Calculations on Y3Fe5O12 (Ia-3d) with rVV10 yield a lattice parameter a of 12.438 Å. As measured, Y3Fe5O12 (Ia-3d) has a = 12.4 Å (garnet).
Calculations on K2AgVS4 (Fddd) with r2SCAN-L yield a lattice parameter a of 5.823 Å, a cell length b of 12.946 Å and a cell parameter along the c axis of 22.077 Å. In the lab, it shows a = 5.807, b = 12.939, c = 22.296 Å (diffraction, on the paper's own axes).
With HSE, we obtain for Heusler Ni2TiIn a lattice parameter a of 6.064 Å. Experiment gives Ni2TiIn (Fm-3m) a = 6.098 Å (X-ray diffraction).
With revPBE+D3, we obtain for B2 MgAg (Pm-3m) a lattice parameter a of 3.241 Å. Experimentally, it has a = 3.31 Å (β', powder, 295 K, slightly Ag-rich, 17.34 wt% Mg, X-ray diffraction).
With HSE, we obtain for Cu12Sb4S13 (I-43m) a lattice parameter a of 10.400 Å. As measured, it has a = 10.327 Å (tetrahedrite, 298 K, X-ray diffraction).
With B3LYP, we obtain for molybdenum borocarbide (Cmcm) a lattice parameter a of 3.113 Å, a cell length b of 17.559 Å and a cell parameter along the c axis of 3.069 Å.
Calculations on barium manganite (P6_3mc) with PBE+U yield a lattice parameter a of 5.775 Å and a cell parameter along the c axis of 4.960 Å. In the lab, it shows a = 5.7, c = 4.816 Å (powder X-ray diffraction).
With HSEsol, we obtain for goslarite (ZnSO4·7H2O) a lattice parameter a of 6.654 Å, a cell length b of 11.781 Å and a cell parameter along the c axis of 11.912 Å.
Calculations on potassium blue bronze (K3Mo10O30) with HSE yield a lattice parameter a of 18.928 Å, a cell length b of 7.502 Å, a cell parameter along the c axis of 10.184 Å and a unit-cell angle β of 120.15 °.
Calculations on ZrSnS3 (Pnma) with rev-vdW-DF2 yield a lattice parameter a of 9.251 Å, a cell length b of 3.730 Å and a cell parameter along the c axis of 13.782 Å. Measurements on it find a = 9.188, b = 3.717, c = 13.839 Å (diffraction, on the paper's own axes).
Calculations on BaGd2ZnO5 (Pnma) with r2SCANh yield a lattice parameter a of 12.455 Å, a cell length b of 5.759 Å and a cell parameter along the c axis of 7.145 Å. As measured, it has a = 12.497, b = 5.776, c = 7.16 Å (diffraction, on the paper's own axes).
With GGA-PBEsol, we obtain for hcp cadmium a lattice parameter a of 2.967 Å and a cell parameter along the c axis of 5.483 Å. In experiments on Cd (P63/mmc), a = 2.979, c = 5.618 Å.
With r²SCAN, we obtain for zincite (zinc oxide) a lattice parameter a of 3.236 Å and a cell parameter along the c axis of 5.210 Å. When ZnO (P63mc) is measured, a = 3.249, c = 5.207 Å (wurtzite, 298 K, natural zincite).
With r²SCAN, we obtain for HgIn2Te4 (I-42m) a lattice parameter a of 6.264 Å and a cell parameter along the c axis of 12.846 Å. As measured, HgIn2Te4 (I-42m) has a = 6.17, c = 12.3 Å (defect stannite, 298 K).
With r2SCAN+rVV10, we obtain for cubic rubidium hexabromotellurate a lattice parameter a of 10.701 Å. In the lab, it shows a = 10.713 Å (X-ray diffraction).
With revPBE+D3, we obtain for titanite-type CaSi2O5 a lattice parameter a of 6.350 Å, a cell length b of 8.423 Å, a cell parameter along the c axis of 6.567 Å and a unit-cell angle β of 113.05 °. In experiments on CaSi2O5 (C2/c), a = 6.342 Å (single crystal, single-crystal X-ray diffraction at room pressure, on the paper's own axes).
With AM05, we obtain for lawrencite (ferrous chloride) (remark: it relaxed far from the starting structure) a lattice parameter a of 3.447 Å and a cell parameter along the c axis of 26.885 Å. As measured, it has a = 3.593, c = 17.58 Å (lawrencite, rhombohedral).
With revPBE+D3, we obtain for Zr2Co (I4/mcm) a lattice parameter a of 6.249 Å and a cell parameter along the c axis of 5.342 Å. Measurements on it find a = 6.364, c = 5.518 Å (diffraction).
Calculations on delta-tantalum nitride (Fm-3m) with optB86b-vdW yield a lattice parameter a of 4.399 Å. In the lab, it shows a = 4.336 Å (δ, fcc).
Calculations on ytterbium orthovanadate (I4_1/amd) with PBE+D3 yield a lattice parameter a of 7.083 Å and a cell parameter along the c axis of 6.257 Å. When it is measured, a = 7.034, c = 6.243 Å (tetragonal).
With GGA-PBE, we obtain for B27 iron monoboride a lattice parameter a of 5.408 Å, a cell length b of 2.945 Å and a cell parameter along the c axis of 3.992 Å. Measurements on FeB (Pnma) find a = 5.493 Å (polycrystal, XRD, on the paper's own axes).
With B3LYP, we obtain for Ba4Ga4SnSe12 (P-42_1c) a lattice parameter a of 14.089 Å and a cell parameter along the c axis of 6.657 Å. When it is measured, a = 13.607, c = 6.51 Å (tetragonal).
Calculations on Ba3Dy2P4S16 (Pbcn) with HSE06+D3 yield a lattice parameter a of 18.815 Å, a cell length b of 10.113 Å and a cell parameter along the c axis of 12.436 Å. When it is measured, a = 19.112, b = 10.265, c = 12.602 Å (293 K, diffraction, on the paper's own axes).
With vdW-DF3-opt2, we obtain for hexagonal MnPtGa a lattice parameter a of 4.320 Å and a cell parameter along the c axis of 5.458 Å. When it is measured, a = 4.328, c = 5.576 Å (diffraction).
Calculations on rutile MgF2 (P42/mnm) with vdW-DF-cx yield a lattice parameter a of 4.666 Å and a cell parameter along the c axis of 3.080 Å. When MgF2 (P42/mnm) is measured, a = 4.63, c = 3.05 Å (tetragonal, 298 K).
With rVV10, we obtain for cubic cesium tin chloride (Pm-3m) a lattice parameter a of 5.576 Å. Measurements on CsSnCl3 (Pm-3m) find a = 5.589 Å (powder XRD).
With r²SCAN, we obtain for B1 rubidium hydride a lattice parameter a of 6.022 Å. Experimentally, it has a = 6.037 Å (rock salt, X-ray diffraction).
Calculations on Ni3S4 (Fd-3m) with r2SCAN+D3 (remark: D3 may have made this false) yield a lattice parameter a of 9.371 Å. When it is measured, a = 9.48 Å.
With r2SCAN0, we obtain for monazite-type europium phosphate a lattice parameter a of 6.325 Å, a cell length b of 6.857 Å, a cell parameter along the c axis of 7.998 Å and a unit-cell angle β of 126.25 °. When EuPO4 (P21/c) is measured, b = 6.862 Å (diffraction, on the paper's own axes).
Calculations on B1 sodium bromide with HSEsol yield a lattice parameter a of 5.915 Å. In experiments on it, a = 5.96 Å (rock-salt (B1), 298 K).
Calculations on beta-pyrochlore CsOs2O6 with r²SCAN yield a lattice parameter a of 10.162 Å. As measured, it has a = 10.149 Å (β-pyrochlore).
Calculations on lead fluoride (Fm-3m) with BLYP yield a lattice parameter a of 6.063 Å. As measured, PbF2 (Fm-3m) has a = 5.951 Å (cubic, single crystal).